{"compound": "samarium(III) selenite", "space_group": "P-1", "method": "HSE06", "remark": "4f levels left out", "computed smallest valence-to-conduction band separation at the same k-point [eV]": 5.34, "bandgap calculated with spin–orbit coupling (SOC) [eV]": 5.29}
{"compound": "Bi4Sb2S9", "space_group": "C2/c", "method": "HSE06", "computed smallest valence-to-conduction band separation at the same k-point [eV]": 2.25, "bandgap calculated with spin–orbit coupling (SOC) [eV]": 1.62}
{"compound": "SnSe2", "space_group": "P21/c", "method": "HSE06", "computed smallest valence-to-conduction band separation at the same k-point [eV]": 1.66, "experimental value": "SnSe2 (CdI2 type (C6), P-3m1): smallest direct gap = 1.62 eV (direct transition, optical absorption)"}
{"compound": "HgCd4Te5", "space_group": "I-4", "method": "HSE06", "computed smallest valence-to-conduction band separation at the same k-point [eV]": 1.24, "bandgap calculated with spin–orbit coupling (SOC) [eV]": 0.93, "experimental value": "HgCd4Te5 (alloy, F-43m): band gap = 1.05 eV (300 K, optical transmission)"}
{"compound": "SiSe", "space_group": "Cmc21", "method": "HSE06", "computed smallest valence-to-conduction band separation at the same k-point [eV]": 1.14, "bandgap calculated with spin–orbit coupling (SOC) [eV]": 1.01}
{"compound": "HgBeTe2", "space_group": "I-42d", "method": "r²SCAN", "computed smallest valence-to-conduction band separation at the same k-point [eV]": 1.43}
{"compound": "Ca(OTf)2", "space_group": "R-3", "method": "HSE06", "computed smallest valence-to-conduction band separation at the same k-point [eV]": 8.72}
{"compound": "SbB3O6", "space_group": "C2", "method": "HSE06", "computed smallest valence-to-conduction band separation at the same k-point [eV]": 5.85, "bandgap calculated with spin–orbit coupling (SOC) [eV]": 5.29}
{"compound": "Bi3VO7", "space_group": "P-1", "method": "HSE06", "computed smallest valence-to-conduction band separation at the same k-point [eV]": 3.84}
{"compound": "AgZn2InTe4", "space_group": "I-42m", "method": "r²SCAN", "computed smallest valence-to-conduction band separation at the same k-point [eV]": 1.05}
{"compound": "SrTa2O4", "space_group": "Pbcm", "method": "HSE06", "computed smallest valence-to-conduction band separation at the same k-point [eV]": 2.11, "bandgap calculated with spin–orbit coupling (SOC) [eV]": 1.77, "density ρ [g cm⁻³]": 9.19, "E_hull (compound itself excluded from the hull) [meV per atom]": 66}
{"compound": "AlThSbO6", "space_group": "P312", "method": "HSE06", "computed smallest valence-to-conduction band separation at the same k-point [eV]": 6.02, "density ρ [g cm⁻³]": 7.05, "E_hull (compound itself excluded from the hull) [meV per atom]": 12}
{"compound": "lanthanum copper oxysulfide", "space_group": "P4/nmm", "method": "HSE06", "computed smallest valence-to-conduction band separation at the same k-point [eV]": 2.99, "bandgap calculated with spin–orbit coupling (SOC) [eV]": 2.98, "density ρ [g cm⁻³]": 6.12, "E_hull (compound itself excluded from the hull) [meV per atom]": -30, "experimental value": "band gap = 3.1 eV (298 K), optical gap = 3.14 eV (tetragonal, direct), density = 6.14 g/cm³ (measured density)"}
{"compound": "Ba2TiSnO6", "space_group": "Fm-3m", "method": "HSE06", "computed smallest valence-to-conduction band separation at the same k-point [eV]": 4.63, "bandgap calculated with spin–orbit coupling (SOC) [eV]": 4.57, "density ρ [g cm⁻³]": 6.72, "E_hull (compound itself excluded from the hull) [meV per atom]": -1}
{"compound": "strontium tellurite", "space_group": "P21/m", "method": "HSE06", "computed smallest valence-to-conduction band separation at the same k-point [eV]": 3.13, "density ρ [g cm⁻³]": 5.24, "E_hull (compound itself excluded from the hull) [meV per atom]": 35, "experimental value": "SrTeO3 (phase not stated): density = 4.82 g/cm³"}
{"compound": "Ga3O3(PO4)", "space_group": "R3m", "method": "HSE06", "computed smallest valence-to-conduction band separation at the same k-point [eV]": 5.51, "bandgap calculated with spin–orbit coupling (SOC) [eV]": 5.51}